## PrNiGe2 (Cmcm)
DFT (r2SCAN) results
remark: 4f moments left out
magnetic moment per atom: 0.0 Bohr magnetons per atom
measured: saturation moment per atom = 0.6375 μB (along b, 5 K, SQUID magnetometry at 5 T along the easy b axis)

## HgAl2S4 (P-42c)
an optimally tuned hybrid with spin-orbit coupling results
calculated VBM–CBM gap: 3.7 eV